First-principles data

LaNi (space group Cmcm, no. 63)
functional: r2SCAN+D4
atomic volume: 22.5 A^3/atom

tetragonal silver indium selenide
functional: DFT-HSE06
atomic volume: 28.2 A^3/atom
expt.: volume 27.27 Å³/atom (diffraction)

Sc$_{2}$Co (space group I4/mcm, no. 140)
functional: DFT-r2SCAN
atomic volume: 18.7 A^3/atom
expt.: volume 19.04 Å³/atom (diffraction)

Li$_{2}$In$_{2}$GeSe$_{6}$ (space group Cc, no. 9)
functional: RPBE
atomic volume: 29.0 A^3/atom
expt.: volume 25.68 Å³/atom (296 K, diffraction)

wurtz-stannite copper zinc silicon sulfide
functional: BEEF-vdW
atomic volume: 18.8 A^3/atom
expt.: volume 18.26 Å³/atom (296 K, diffraction)

dichromium nitride (Cr$_{2}$N) (space group P$\bar{3}$1m, no. 162)
functional: BEEF-vdW
atomic volume: 10.0 A^3/atom
expt.: volume 9.97 Å³/atom (diffraction)

cubic cobalt(II) oxide (space group Fm$\bar{3}$m, no. 225)
functional: AM05
atomic volume: 8.7 A^3/atom
expt.: volume 9.65 Å³/atom (diffraction)

wurtzite magnesium telluride (space group P6$_{3}$mc, no. 186)
functional: rev-vdW-DF2
atomic volume: 34.0 A^3/atom
expt.: volume 33.00 Å³/atom (diffraction)

Ba$_{6}$SbB$_{3}$S$_{12}$ (space group P2$_{1}$/c, no. 14)
functional: rev-vdW-DF2
atomic volume: 25.2 A^3/atom
expt.: volume 25.59 Å³/atom (293 K, diffraction)

K$_{4}$Ge(P$_{2}$S$_{6}$)$_{2}$ (space group C2/c, no. 15)
functional: r2SCAN0
atomic volume: 26.8 A^3/atom
expt.: volume 25.91 Å³/atom (293 K, diffraction)

RbTiO(AsO4) (space group Pna21)
functional: HSEsol
atomic volume: 14.6 A^3/atom
expt.: volume 14.78 Å³/atom (10 K, diffraction)

magnesite (MgCO3) (space group R-3c)
functional: DFT-r2SCAN
atomic volume: 9.3 A^3/atom
expt.: volume 9.31 Å³/atom (297 K, diffraction)

dicalcium nitride (Ca$_{2}$N) (space group R$\bar{3}$m, no. 166)
functional: AM05
atomic volume: 23.4 A^3/atom
expt.: volume 24.02 Å³/atom (298 K, diffraction)

tin selenohypodiphosphate (Sn$_{2}$P$_{2}$Se$_{6}$) (space group P2$_{1}$/c, no. 14)
functional: DFT-r2SCAN
remark: it relaxed far from the starting structure
atomic volume: 27.0 A^3/atom
expt.: volume 25.25 Å³/atom (diffraction)

chromium(II) fluoride (CrF$_{2}$) (space group P2$_{1}$/c, no. 14)
functional: HSEsol
atomic volume: 12.8 A^3/atom
expt.: volume 12.96 Å³/atom (diffraction)

Nb$_{3}$Ir (space group Pm$\bar{3}$n, no. 223)
functional: revPBE+D3
atomic volume: 16.4 A^3/atom
expt.: volume 16.92 Å³/atom (diffraction)

H4B2O4 (space group P21/c)
functional: revTPSS
remark: it relaxed far from the starting structure
atomic volume: 13.4 A^3/atom
expt.: volume 8.98 Å³/atom (273 K, diffraction)

RuB2-type osmium diboride
functional: SCAN
atomic volume: 9.0 A^3/atom
expt.: volume 9.14 Å³/atom (diffraction)

L12 ScPt3 (space group Pm-3m)
functional: PBE+D3
atomic volume: 15.5 A^3/atom
expt.: volume 15.45 Å³/atom (diffraction)

tantalum pentachloride (TaCl$_{5}$) (space group C2/m, no. 12)
functional: PET-OMATPES (a learned potential that was trained on r2SCAN), at its own relaxed structure and not DFT's
atomic volume: 28.6 A^3/atom
expt.: volume 26.38 Å³/atom (193 K, diffraction)

B2 GdRh
functional: DFT (LDA)
atomic volume: 19.1 A^3/atom
expt.: volume 20.27 Å³/atom (diffraction)

orthorhombic barium iodide (space group Pnma, no. 62)
functional: DFT-PBE
atomic volume: 44.0 A^3/atom
expt.: volume 42.18 Å³/atom (diffraction)

galenobismutite (PbBi$_{2}$S$_{4}$)
functional: DFT-r2SCAN
remark: it relaxed far from the starting structure
atomic volume: 26.1 A^3/atom
expt.: volume 24.86 Å³/atom (diffraction)

L21 Ru$_{2}$TiSi
functional: r2SCAN+rVV10
atomic volume: 13.2 A^3/atom